When a (100)-oriented orthorhombic Rb2S3 surface [#36] (slab thickness = 7.4 Å) is calculated with HSE06@PBE, the calculated smallest direct gap is 2.760 eV.
We ran GLLB-SC on InS [P63/mmc] and found that its calculated smallest direct gap is 1.689 eV. Measurements on InS (orthorhombic, Pnnm) find a smallest direct gap of 2.58 eV (single crystal, 10 K, optical absorption).
When a (110)-oriented zincblende BeTe surface (slab thickness = 9.9 Å) is calculated with HSE06@PBE, the calculated smallest direct gap is 2.932 eV. In the lab, bulk BeTe (zinc blende, F-43m) shows a smallest direct gap of 4.1 eV (300 K, optical reflection).
We ran HSE06@PBE on M'-YTaO4 [P2/c] and found that its calculated smallest direct gap is 6.377 eV. Measurements on YTaO4 (C2/c) find an optical gap of 5.0 eV (single crystal, absorption edge from Tauc plots of polarized transmittance).
We ran HSE06@PBE on a (11-20)-oriented wurtzite SiC surface (9.2 Å layer with hydrogen surface passivation) and found that its calculated smallest direct gap is 3.817 eV. Measurements on bulk SiC (cubic, F-43m) find a smallest direct gap of 6.0 eV (300 K).
When rhombohedral SnZnS2 [#160] is calculated with PBE0@PBE, the calculated smallest direct gap is 2.203 eV.
We ran HSE06@PBE on a (11-20)-oriented rhombohedral Zr2Rh2BiSb surface [#160] (slab thickness = 9.0 Å) and found that its calculated smallest direct gap is 0.506 eV.
We ran DFT (PBE) on a (001)-oriented monoclinic GeO2 surface [#12] (slab thickness = 19.2 Å) and found that its calculated smallest direct gap is 1.674 eV. Measurements on bulk GeO2 (rutile, P42/mnm) find a band gap of 4.6 eV (single crystal, spectroscopic ellipsometry).
We ran GLLB-SC on orthorhombic InGa2As3 [#44] and found that its calculated smallest direct gap is 0.719 eV.
When LiGaS2 [P3m1] is calculated with PBE0@PBE, the calculated smallest direct gap is 2.414 eV. As measured, LiGaS2 (orthorhombic Pna21) has a band gap of 4.15 eV (single crystal, optical absorption).
When a 2D sheet of monoclinic HfPtSSe3 [#8] (4 layers thick) is calculated with DFT (r2SCAN), the calculated smallest direct gap is 1.056 eV.
When a (100)-oriented tetragonal BaLaGaO4 surface [#107] (slab thickness = 7.9 Å) is calculated with PBE0@PBE, the calculated smallest direct gap is 4.300 eV.
We ran HSE06@PBE on a (11-20)-oriented hexagonal CsMgCl3 surface [#194] (slab thickness = 11.2 Å) and found that its calculated smallest direct gap is 5.846 eV. When bulk CsMgCl3 (P63/mmc) is measured, the band gap is 8.5 eV.
When a (100)-oriented orthorhombic ordered Sr0.5Ca0.5H2 surface [#31] (slab thickness = 9.3 Å) is calculated with PBE0@PBE, the calculated smallest direct gap is 4.821 eV.
When monoclinic ordered GeS0.5Se0.5 [#11] is calculated with HSE06@PBE, the calculated smallest direct gap is 1.720 eV. Measurements on GeS0.5Se0.5 (alloy, Pnma) find a smallest direct gap of 1.38 eV (polarised absorption and photoreflectance).
When a (11-20)-oriented rhombohedral ordered AlP0.5As0.5 surface [#160] (slab thickness = 6.0 Å) is calculated with DFT (PBE), the calculated smallest direct gap is 0.358 eV.